Simulation summary

* Br1 In1 (Cmcm, no. 63), uniaxially strained by -1% along [100]: rev-vdW-DF2 energy relative to the unstrained cell 0.145 meV/atom, uniaxial stress, positive in tension -0.137 GPa
* MnS (R-3m): PET-OMat-S (machine-learned potential) volume 15.4 Å³/atom; vs lab value: MnS (F-43m): volume 21.95 Å³/atom (diffraction)
* SbSe (Fm-3m): DFT-PBE density 6.207 g/cm³, mean distance to the nearest neighbour 2.994 Å, lattice constant a 5.989 Å, mean distance from the Sb site to its 6 nearest neighbours 2.994 Å
* cubic PbTiO$_3$ (Pm$\bar{3}$m, no. 221), initialized in Pm-3m symmetry: revPBE energy of formation -2.10 eV/atom; vs lab value: PbTiO3 (P4mm): formation enthalpy -1194 kJ/mol, or -2.476 eV/atom (298 K, Kubaschewski's thermochemical tables)
* wurtzite SiGe: DFT-PBEsol energy of formation 0.04 eV/atom
* Cu2 O4 Si1 Zn1 (P$\bar{3}$m1, no. 164): rigid-ion Morse (force field) volume 10.8 Å³/atom
* Hg1 S2 Zn1 (P3m1, no. 156): PBE0@PBE computed smallest direct gap 1.950 eV
* Cs2ClBr (P4mm): DFT-PBE lowest optical phonon at the zone centre (negative if imaginary) 11.83 cm⁻¹
* CaH2 (Fm-3m): DFT-PBEsol energy of formation -0.58 eV/atom; vs lab value: CaH2 (Pnma): formation enthalpy -195 kJ/mol, or -0.674 eV/atom (single crystal, 298 K)
* Ni9 Pd1 Pt2 (P4/mmm, no. 123): SevenNet-l3i5 (machine-learned potential) volume 12.2 Å³/atom
* NbMoCN (P3m1), P3m1 order with 25% unlike pairs: DFT-PBE volume 10.5 Å³/atom
* K1 La1 O4 Ti1 (P4/nmm, no. 129), biaxially strained by +2% in the (001) plane: DFT-PBEsol strain normal to the (001) plane -2.125 %